Computed values

Compound	Space group	System	Theory	Remark	Result	measured
K$_{2}$MgGeS$_{4}$	#121	-	r2SCAN	-	conduction-band effective mass 0.74 mₑ	-
TiVW	#129	(100)-oriented surface, 10.8 Å film	HSE06	-	electron work function 3.8 eV	-
In$_{2}$TiO$_{3}$	#62	-	HSE06	-	computed lowest direct bandgap 1.748 eV	-
V$_{4}$W$_{5}$	#12	-	r2SCAN+SOC	-	computed energy band gap 0.0 eV	-
C	Fd-3m	-	r2SCAN	-	a 3.560 Å	a = 3.57 Å (diamond)
Fe$_{2}$CoNi$_{3}$	#65	neutral Co-on-Ni antisite (Co$_{Ni}$) (next to 2 Co, 6 Fe and 4 Ni), 36-atom cell, from the pure elements	r2SCAN+rVV10	-	E$_{form}$ 0.2 eV	-
Lu2Si2O7	C2/m	Cu substituting for Si, 1 in 6	HSE06	-	computed largest energy gap near the Fermi level 4.007 eV; computed highest occupied to lowest unoccupied eigenvalue gap 1.984 eV; net spin magnetization integrated over the cell 3 Bohr magnetons; highest spin magnetic moment among all atomic sites 1.176 Bohr magnetons	undoped Lu2Si2O7 (C2/m): optical gap 7.15 eV (10 K, exciton peak in synchrotron VUV luminescence excitation)
NiAuSnSb	#156	(11-20)-oriented surface, 10.3 Å film	r2SCAN	-	electron work function 4.6 eV	-
AgCuF$_{3}$	#62	-	SevenNet-0 (machine-learned potential)	-	enthalpy of formation -1.3 eV atom⁻¹	-
Pb5HgSe6	C2/m	-	BEEF-vdW	doubtful: it includes the strain energy of another functional's geometry	enthalpy of formation -0.5 eV atom⁻¹	-
TiBi$_{4}$	#124	(100)-oriented surface, 13.9 Å film	PBEsol	doubtful	N(E) within ~0.2 eV of E$_{F}$ 0.945 states/eV per atom	-
W$_{4}$Mo$_{5}$	#139	W-site vanadium, 12.5% V	PBEsol	-	N(E) within ~0.4 eV of E$_{F}$ 0.561 states/eV per atom	-
Pd$_{12}$In$_{3}$Sb	#123	neutral H interstitial defect (H$_{i}$), 32-atom cell	r2SCAN+SOC	-	N(E) within ~0.4 eV of E$_{F}$ 0.522 states/eV per atom	-
Zr$_{4}$TiNbN$_{6}$	#156	neutral Zr-on-Nb antisite (Zr$_{Nb}$), 48-atom cell	r2SCAN+SOC	-	N(E) within ~0.4 eV of E$_{F}$ 0.349 states/eV per atom	-
CoAg$_{2}$Cu	#160	-	r2SCAN+rVV10	-	N(E) within ~0.2 eV of E$_{F}$ 0.458 states/eV per atom; Fermi-surface average of v$_{F}$ 6.038 10⁵ m/s; spin polarization around the Fermi energy -41.17 %; highest spin magnetic moment among all atomic sites 2.070 Bohr magnetons	-
Sc$_{2}$BiS	#166	(11-20)-oriented surface, 3.8 Å film	rev-vdW-DF2	-	electron work function 3.9 eV	-
Pt	#139	substitutional Rh atom (Rh$_{Pt}$), 1 in 32	r2SCAN	-	a 3.375 Å; c 2.709 Å; average of the 10 shortest interatomic distances from the doping site 2.721 Å; relative variation of the volume per atom -0.286 %	-
Cd4S3Te	R3m	-	HISS+SOC	-	computed lowest direct bandgap 0.661 eV	-
Zr5TaSi4	P4/m	neutral Si vacancy, 30-atom cell	r2SCAN	-	average nearest-neighbor outward relaxation at the defect site 0.003 Å; largest displacement magnitude among host-lattice atoms 0.066 Å	-
Ta$_{4}$CoSi	#124	(101)-oriented surface, 7.7 Å film	r2SCAN	-	electron work function 4.3 eV	-
PdCu$_{8}$	#139	(100)-oriented surface, 3.8 Å film	r2SCAN	-	surface formation energy 1.8 J m⁻²	-
NdScO$_{4}$	#8	-	PBEsol	-	highest spin magnetic moment among all atomic sites 2.811 Bohr magnetons; ScO$_{2}$–NdO$_{2}$ mixing energy (C2/m endmembers as reference) 70.88 meV atom⁻¹	-
MnPt$_{6}$Ni$_{5}$	#10	(001)-oriented surface, 6.5 Å film	r2SCAN	-	net magnetization 1.0 μB/atom	-
Co$_{3}$In$_{2}$O$_{8}$	#12	-	OFR2	-	N(E) within ~0.4 eV of E$_{F}$ 0.541 states/eV per atom; spin polarization around the Fermi energy -36.80 %; highest spin magnetic moment among all atomic sites 0.326 Bohr magnetons	-
NbRhCoGa	#119	-	HISS	-	elastic constant C$_{33}$ 383.0 GPa; elastic constant C$_{44}$ 119.1 GPa; Hill-averaged Poisson ratio 0.300	-
BaPb$_{2}$S$_{3}$	#164	-	r2SCAN	-	a 4.340 Å; c 10.58 Å	-
Pt3Cu	R-3m	-	r2SCAN	-	V/N 14 Å3/atom	-
MnFe$_{3}$	#194	Fe-site Ru (Ru$_{Fe}$), 1 in 18	PBEsol	doubtful	a 4.908 Å; c 3.903 Å; average of the 12 shortest interatomic distances from the doping site 2.467 Å; relative variation of the volume per atom 1.806 %	-
CsHg$_{2}$GaSe$_{4}$	-	(001)-oriented slab, about 9 Å thick (on the ordered crystal's own axes), with Cd for the outermost Hg	r2SCAN	-	ionisation energy 5.7 eV	-
Ti$_{3}$Pd$_{4}$	#139	-	PBEsol	-	enthalpy of formation -0.6 eV atom⁻¹	-
CeS2	P4/nmm	-	r2SCAN	-	a 4.136 Å; c 7.473 Å; volumetric mass density 5.305 g cm⁻³; average distance from each atom to its closest neighbor 2.818 Å; shortest interatomic distance 2.810 Å	a = 4.09 Å (tetragonal (pseudocubic)); CeS2 (cubic): density 4.9 g/cm³
BaLa$_{2}$Co	#164	(11-20)-oriented surface, 8.1 Å film	MACE-MPA-0 (machine-learned potential)	-	surface formation energy 0.6 J m⁻²	-